Task: estimate the r2SCAN result for anatase-type O$_{2}$Zr.
Answer: heat of formation -3.76 eV/atom
Experimentally, O2Zr (baddeleyite, P21/c) has a formation enthalpy of -1097.5 kJ/mol (298.15 K).

Task: estimate the HSE06 result for La$_{3}$O$_{7}$Pd$_{2}$ [I4/mmm] (remark: doubtful: it includes the strain energy of another functional's geometry).
Answer: heat of formation -2.14 eV/atom

Q: What does MACE-MPA-0 (machine-learned potential) give for Fe$_{5}$Hf$_{4}$Sc [P4/mmm]?
A: The heat of formation is -0.28 eV/atom.

Q: What does MACE-MPA-0 (machine-learned potential) give for Au$_{6}$MnTi [P4/mmm]?
A: The heat of formation is -0.09 eV/atom.

Task: estimate the PBEsol result for Ca$_{2}$N$_{2}$Sn [C2/m].
Answer: heat of formation -0.65 eV/atom

Q: What does PBEsol give for Ag7Cu [Fm-3m]?
A: The heat of formation is 0.04 eV/atom.

Q: What does WC give for HgInLaTe$_{3}$ [Cmcm]?
A: The heat of formation is -0.75 eV/atom.

Q: What does PBEsol give for AlN$_{2}$Sc [R$\bar{3}$m]?
A: The heat of formation is -1.67 eV/atom.

Q: What does HSE06 give for wurtzite MgS?
A: The heat of formation is -1.58 eV/atom.
In the lab, MgS (Fm-3m) shows a formation enthalpy of -345 kJ/mol (298 K, thermochemical tables).

Task: estimate the r2SCAN result for In$_{2}$NiYb [Cmcm] (remark: doubtful).
Answer: heat of formation -0.47 eV/atom

Q: What does r²SCAN+D3(BJ) give for C14H10Ga2Cl4O4 [P-1]?
A: The heat of formation is -0.54 eV/atom.

Task: estimate the SevenNet-l3i5 (machine-learned potential) result for RhPdBi [P4/nmm].
Answer: heat of formation -0.16 eV/atom

Q: What does LDA give for Al$_{2}$InN$_{4}$Sc [P3m1] (remark: doubtful: it includes the strain energy of another functional's geometry)?
A: The heat of formation is -1.30 eV/atom.

Q: What does r2SCAN give for MgCdHg2Te4 [I-4m2]?
A: The heat of formation is -0.35 eV/atom.

Q: What does rev-vdW-DF2 give for Mo$_{3}$S$_{2}$Se$_{4}$Te$_{2}$W [P3m1]?
A: The heat of formation is -0.57 eV/atom.

Task: estimate the PBEsol result for MgZnHfO4 [Cm].
Answer: heat of formation -2.65 eV/atom

Task: estimate the WC result for InGaAlSb3 [P3m1] (remark: doubtful: it includes the strain energy of another functional's geometry).
Answer: heat of formation -0.10 eV/atom

Q: What does AM05 give for MgRu$_{4}$Ti$_{3}$ [R$\bar{3}$m] (remark: doubtful: it includes the strain energy of another functional's geometry)?
A: The heat of formation is -0.51 eV/atom.

Task: estimate the SevenNet-l3i5 (machine-learned potential) result for Co5Cu7 [Cmmm].
Answer: heat of formation 0.10 eV/atom

Q: What does r2SCAN give for GdY2Zn6Al6 [Fmmm]?
A: The heat of formation is -0.47 eV/atom.

Q: What does HSE06 give for Y3TiSn2N2 [P3m1]?
A: The heat of formation is -1.15 eV/atom.

Q: What does PBEsol give for F$_{2}$HLi [R$\bar{3}$m]?
A: The heat of formation is -2.38 eV/atom.
When it is measured, the formation enthalpy is -945.3 kJ/mol (298 K).

Q: What does HSE06 give for Heusler Co$_{2}$FeGa?
A: The heat of formation is -0.32 eV/atom.
As measured, it has a formation enthalpy of -103 kJ/mol (give or take 0.027, at 298 K, by direct synthesis calorimetry).

Q: What does HSE06 give for Ag$_{2}$As$_{2}$AuK$_{3}$ [P2$_{1}$/m]?
A: The heat of formation is -0.46 eV/atom.